| Formula | Symmetry | experimental value | Theory | Remark | Formation energy from the elements [eV per atom] |
|---|---|---|---|---|---|
| W₃MoS₄Se₄ | #6 | - | PBE+D3(BJ) | - | -0.77 |
| Pb2ZrTiO6 | R3m | - | DFT-r2SCAN | doubtful: it includes the strain energy of another functional's geometry | -2.61 |
| BaPd₂As₂ | #12 | - | AM05 | doubtful: it includes the strain energy of another functional's geometry | -0.73 |
| HfSi₂C₂Sn | #44 | - | r²SCAN+rVV10 | doubtful: it includes the strain energy of another functional's geometry | -0.04 |
| BiNbI₈ | #12 | - | PET-OMat-S+D3(BJ) (machine-learned potential) | - | -0.70 |
| InScO₃ | #12 | - | SevenNet-l3i5 (machine-learned potential) | - | -2.48 |
| InB₃P₂Sb₂ | #6 | - | PBE+D3 | doubtful: it includes the strain energy of another functional's geometry | 0.14 |
| NaSc₂NbO₆ | #99 | - | DFT-r2SCAN | doubtful: it includes the strain energy of another functional's geometry | -3.07 |
| Cu₂Mn₂AsSb | #99 | - | DFT (LDA) | not the ground state; doubtful: it includes the strain energy of another functional's geometry | 0.13 |
| TiMo2ReS8 | P3m1 | - | DFT (LDA) | doubtful: it includes the strain energy of another functional's geometry | -1.16 |
| VNbO₄ | #115 | - | DFT-PBE | - | -2.38 |
| Fe₂SiO₅ | #36 | - | PBE+U | - | -2.14 |
| TaO₄ | #124 | - | DFT-PBEsol | - | -1.23 |
| Cu₄SnP₁₀ | #160 | - | MACE-MPA-0 (machine-learned potential) | - | -0.14 |
| Cu₂NiSn | #216 | Cu2NiSn (alloy, Fm-3m): formation enthalpy = -56.39 kJ/mol, or -0.1461 eV/atom (298 K, tin solution drop calorimetry) | DFT-PBEsol | - | -0.08 |
| W2Nb | Fmmm | - | PET-OMat-S (machine-learned potential) | - | -0.04 |
| ordered Ga₀.₆Al₀.₄Sb | #160 | - | DFT-r2SCAN | - | -0.25 |
| CoPt2Si6 | P-3m1 | - | SevenNet-l3i5 (machine-learned potential) | - | -0.47 |
| LaLuO3 | P3m1 | - | DFT-PBE | - | -3.45 |
| pyrite IrO₂ | - | IrO2 (tetragonal, P42/mnm): formation enthalpy = -242 kJ/mol | SevenNet-0 (machine-learned potential) | - | -0.71 |
| Fe₅Co₂Ni₃ | #10 | - | DFT-PBEsol | - | 0.00 |
| MoTiSe₂Te₂ | #156 | - | PET-OMat-S (machine-learned potential) | doubtful: it includes the strain energy of another functional's geometry | -0.62 |
| PbSiCSn | #160 | - | DFT-r2SCAN | doubtful: it includes the strain energy of another functional's geometry | 0.20 |
| Cs₂FBr | #127 | - | SevenNet-0 (machine-learned potential) | - | -2.18 |